Simulation summary

double perovskite Y2MnNiO6 was studied in PBE+U, where its lattice constant a equals 5.270 Å, its lattice constant b equals 5.590 Å, its lattice constant c equals 9.192 Å and its β of the conventional cell equals 124.6 °. Experiment gives it a = 5.219, b = 5.548 Å (powder, 295 K, X-ray Rietveld refinement, on the paper's own axes). InGaTeSe (No. 10) (pressure: 2 GPa) was studied in DFT (PBE), where its volume equals 25.3 Å³/atom. Within DFT (PBEsol), Pb3SnTi2O9 (No. 25) is found to have an electron effective mass of 0.58 m_e. Within DFT (PBEsol), InNaO (No. 123) (-0.5% isotropic strain within the (001) plane) is found to have a volume of 16.5 Å³/atom. C5Si (No. 156) was studied in DFT (PBE), where its calculated smallest direct gap equals 3.151 eV. Ti3CN2 (No. 71) was studied in WC, where its density of states within about 0.2 eV of the Fermi level equals 0.352 states/eV per atom. Within DFT (PBEsol), CsMnI3 (No. 194) ([1-100]–[0001] shear strain: +3.6%) is found to have a largest spin moment on one atom of 4.318 μB. As measured, unstrained CsMnI3 (P63/mmc) has an ordered moment of 3.7 μB (for Mn, at a low temperature, by neutron scattering). Within DFT (PBEsol), a sheet of MoSnS2Se2 (at the lattice parameters of ZrSnS2Se2) (remark: doubtful) is found to have a work function of 5.59 eV. WC-type NbN (No. 187) (ε_biax = -2.4% in the (0001) plane, all other strains zero) was studied in r2SCAN meta-GGA, where its density of states within about 0.2 eV of the Fermi level equals 0.080 states/eV per atom, its energy relative to the unstrained cell equals 33.82 meV/atom and its mean in-plane stress, positive in tension equals -21.93 GPa. PbCdI4 (No. 166) was studied in r2SCAN+rVV10 (remark: without LO-TO splitting), where its highest zone-center phonon equals 139 cm-1. Sr2TiSnO6 (No. 25) (pressure: 2.5 GPa) was studied in PW91 (remark: doubtful), where its hole mass (harmonic mean over directions) equals 1.116 m_e. Fe3Co2Mn (No. 164) was studied in revPBE, where its density of states within about 0.2 eV of the Fermi level equals 0.862 states/eV per atom, its spin polarisation near the Fermi level equals 41.04 % and its largest spin moment on one atom equals 2.604 μB. half-Heusler ScPdSb was studied in r2SCAN meta-GGA, where its volume equals 21.3 Å³/atom. wurtzite GaP (P63mc) was studied in DFT (PBE), where its bulk modulus equals 77 GPa. Experimentally, GaP (F-43m) has a bulk modulus of 91.43 GPa. Within DFT-LDA, FeO (No. 225) is found to have a volume of 9.2 Å³/atom. In experiments on it, the volume is 10.12 Å³/atom (298 K, diffraction). pyrochlore Y2Mn2O7 (ferromagnetic (001) sheets with alternating magnetization) was studied in HSE06 hybrid DFT, where its calculated band gap equals 2.79 eV. Within r2SCAN+rVV10, BN (P-6m2) (+1% biaxial strain in the (0001) plane) is found to have a calculated band gap of 4.83 eV. Experiment gives unstrained BN (P-6m2) an optical gap of 6.04 eV (deep-UV cryogenic micro-photoluminescence of the exciton). AgSnFe2F9 (C2/c) was studied in PBE+U, where its magnetic moment equals 0.00 μB/atom. Within DFT (PBE), ZrMoSi4 (P2) is found to have a lattice constant a of 4.815 Å, a lattice constant b of 6.647 Å, a lattice constant c of 8.454 Å, a density of 5.515 g/cm³, a mean distance to the nearest neighbour of 2.578 Å and a β of the conventional cell of 90.46 °. Within MACE-MPA-0 (machine-learned potential), HfTiV2O8 (Cmm2) (-1.2% uniaxial strain along [100]) is found to have an energy relative to the unstrained cell of 1.360 meV/atom and a uniaxial stress, positive in tension of -3.390 GPa. Fe4Co (No. 69) (ε_biax = +2% in the (001) plane, all other strains zero) was studied in DFT (PBEsol), where its spin polarisation near the Fermi level equals -5.60 %, its largest spin moment on one atom equals 2.556 μB and its mean in-plane stress, positive in tension equals 8.098 GPa. Within r2SCAN meta-GGA, Co3Ni4Cu3 (No. 156) (+2% isotropic strain within the (0001) plane) (remark: doubtful) is found to have a magnetic moment of 0.79 μB/atom. B2 AuMg (No. 221) was studied in DFT (PBEsol), where its bulk modulus equals 94 GPa. CdSnBr4 (No. 129) was studied in rVV10 (remark: without LO-TO splitting), where its highest zone-center phonon equals 176 cm-1.